wurtzite InN (P63mc), (11-20) surface, 9.0 Å film by B3LYP -> calculated smallest valence-to-conduction band gap at the same k-point 1.453 eV [expt.: bulk InN (P63mc): band gap = 0.7 eV (300 K, direct)]
ordered Bi$_{2}$S$_{1.5}$Te$_{1.5}$ (C2/m), freestanding sheet, 2 monolayers by PBE+D3(BJ) (remark: doubtful: the gap is so narrow that the bands may be crossed or inverted) -> calculated smallest valence-to-conduction band gap at the same k-point 0.187 eV [expt.: bulk Bi2S1.5Te1.5 (alloy, R-3m): band gap = 0.2 eV (ARPES at 10-80 K)]
tetragonal rutile stannic oxide by r²SCAN -> calculated smallest valence-to-conduction band gap at the same k-point 1.770 eV [expt.: band gap = 3.6 eV (n-type)]
beta-TaNO(001) surface, 5.2 Å thick layer by PBE0@PBE -> calculated smallest valence-to-conduction band gap at the same k-point 3.791 eV [expt.: bulk TaNO (P21/c): smallest direct gap = 2.67 eV (powder, optical)]
ordered Mg$_{0.5}$Zn$_{0.5}$O(11$\bar{2}$0) surface (R3m), 4.9 Å thick layer by HSE06@PBE -> calculated smallest valence-to-conduction band gap at the same k-point 3.822 eV [expt.: Mg0.5Zn0.5O (alloy, P63mc): band gap = 4.5 eV (film)]
PtS (platinum monosulfide) (P4$_{2}$/mmc), (101) slab, 12.1 Å thick layer by HSE06@PBE -> calculated smallest valence-to-conduction band gap at the same k-point 1.665 eV [expt.: bulk PtS (P42/mmc): optical gap = 0.8 eV (300 K, direct)]
WSeTe (P6$_{3}$mc) by r2SCAN+rVV10 -> calculated smallest valence-to-conduction band gap at the same k-point 1.502 eV
HfO2 (P42/nmc), (100) surface, 8.9 Å film by HSE06@PBE -> calculated smallest valence-to-conduction band gap at the same k-point 4.962 eV [expt.: bulk HfO2 (monoclinic, P21/c): smallest direct gap = 5.61 eV (powder, 300 K, diffuse reflectance)]
gamma-gallium(II) selenide (R3m) by HSE06@PBE -> calculated smallest valence-to-conduction band gap at the same k-point 1.372 eV [expt.: band gap = 2.0 eV]
HfSnO$_{4}$ (P2$_{1}$/c) by LDA -> calculated smallest valence-to-conduction band gap at the same k-point 2.371 eV
PdSeS (Pca21), (100) surface, 8.8 Å film by WC -> calculated smallest valence-to-conduction band gap at the same k-point 0.747 eV [expt.: bulk PdSeS (alloy, Pbca): band gap = 0.65 eV]
Cd$_{2}$AsPSe$_{6}$ (R3), freestanding sheet, 4 monolayers by HSE06@PBE -> calculated smallest valence-to-conduction band gap at the same k-point 1.761 eV
Ga3As2Sb (I-4m2), (100) surface, 8.4 Å film by GGA-PBE -> calculated smallest valence-to-conduction band gap at the same k-point 0.666 eV
CdZnSSe(11$\bar{2}$0) surface (P3m1), 6.0 Å thick layer by GGA-PBEsol -> calculated smallest valence-to-conduction band gap at the same k-point 2.059 eV [expt.: Cd0.5Zn0.5S0.5Se0.5 (wurtzite, P63mc): band gap = 2.45 eV (film, 300 K, optical transmission)]
ZrTiO4 (Pmn21), (100) surface, 5.8 Å film by HSE03 -> calculated smallest valence-to-conduction band gap at the same k-point 5.532 eV [expt.: bulk ZrTiO4 (alloy, Pbcn): band gap = 3.65 eV (diffuse reflectance at room temperature)]
In2AlAs3 (P3m1), (11-20) surface, 4.3 Å film by PBE+D3(BJ) -> calculated smallest valence-to-conduction band gap at the same k-point 1.853 eV
wurtzite zinc telluride(10$\bar{1}$0) surface, 11.1 Å thick layer by PBE+D3(BJ) -> calculated smallest valence-to-conduction band gap at the same k-point 2.011 eV [expt.: ZnTe (P63mc): band gap = 2.3 eV (nanostructure, micro-photoluminescence of single nanowires at room temperature)]
In2PSb (R3m), (11-20) surface, 8.8 Å film by PW91 -> calculated smallest valence-to-conduction band gap at the same k-point 0.891 eV
WMoS$_{2}$Te$_{2}$ (Cm), freestanding sheet, 2 monolayers by LDA (remark: doubtful: the gap is so narrow that the bands may be crossed or inverted) -> calculated smallest valence-to-conduction band gap at the same k-point 0.420 eV
GeSi$_{2}$(010) surface (Imm2), slab thickness 11.7 Å, H-passivated by GGA-PBE -> calculated smallest valence-to-conduction band gap at the same k-point 1.039 eV
rutile-type silicon dioxide(110) surface, 15.0 Å thick layer by HSE06@PBE -> calculated smallest valence-to-conduction band gap at the same k-point 5.839 eV [expt.: bulk SiO2 (P42/mnm): optical gap = 8.75 eV (single crystal, 290 K, optical absorption threshold)]
BAs (P63/mmc), sheet, 3 layers by rev-vdW-DF2 (remark: doubtful: the gap is so narrow that the bands may be crossed or inverted) -> calculated smallest valence-to-conduction band gap at the same k-point 0.084 eV [expt.: bulk BAs (F-43m): smallest direct gap = 4.12 eV (298 K, ellipsometry)]
BiSbSe$_{2}$Te (R3m), freestanding sheet, layer count 1 by LDA -> calculated smallest valence-to-conduction band gap at the same k-point 0.995 eV [expt.: bulk BiSbSe2Te (tetradymite solid solution, R-3m): band gap = 0.3 eV (77 K, scanning tunneling spectroscopy)]
HfSi4C5 (I-4), (100) surface, 14.1 Å film by r2SCANh (remark: doubtful: the step to a band edge, which was taken from another method's bands, may not hold here) -> calculated smallest valence-to-conduction band gap at the same k-point 0.710 eV